First-principles data

Sb2SSeI2 [Pmn21], neutral Sb-on-I antisite (site 2 of 2), 24-atom cell, from the pure elements; PBE+D3; formation enthalpy 2.3 eV
MgMnZn2Cl8, sheet; DFT-PBE; EA 4.2 eV
Pb4CdTe5 [I4/m]; PET-OMAD-S (machine-learned potential); bulk modulus 42 GPa
HgCdSTe [R3m], (11-20) surface, 4.4 Å film; PET-MAD-S 1.6+D3(BJ) (machine-learned potential); surface energy 0.3 J/m^2
Cu2Al3 [P-3m1], (0001) facet, 15.0 Å film; DFT (LDA); work function Φ 4.4 eV
AuCdSn2, (10-10) film, about 12 Å thick (on the ordered crystal's own axes); DFT (LDA); density of electronic states g(E) within roughly 0.2 eV on either side of the Fermi level 0.391 states/eV per atom
Sr2H3I [P-3m1], neutral Cu interstitial, 24-atom cell, from the pure elements; DFT-PBE; formation enthalpy 2.6 eV
Mo2S2SeTe [P3m1], Se-site As (site 1 of 2), 1 in 6; rVV10; theoretical gap between the highest occupied and lowest unoccupied levels 0.000 eV
MnNi2Al [Fm-3m], (110) surface, 4.0 Å film; DFT-PBEsol; magnetic moment per atom 1.1 μ_B/atom
GaAl2AsSb2 [Imm2]; DFT-r2SCAN; theoretical E_gap 0.8 eV
ordered YZn0.5Hg0.5 [Fm-3m]; DFT-PBE; mean atomic volume 25 Å3/atom
antifluorite Na2Se [Fm-3m], (110) surface, 4.8 Å film; HSE06@PBE; theoretical E_g^dir 3.010 eV
Hf11AlN16 [P-4m2]; DFT-PBEsol; cell length a 6.315 Å; cell length c 8.944 Å
W2Mo2S7Se [Cm]; GFN1-xTB (tight binding); theoretical maximum gap around the Fermi energy 1.336 eV; theoretical gap between the highest occupied and lowest unoccupied levels 1.336 eV
BiSbTe2 [P3m1]; PBE+D3(BJ); cell length a 4.361 Å; cell length c 23.60 Å
baddeleyite-type TiO2; DFT-r2SCAN; mean atomic volume 10 Å3/atom; vs measured: volume = 8.68 Å³/atom (diffraction)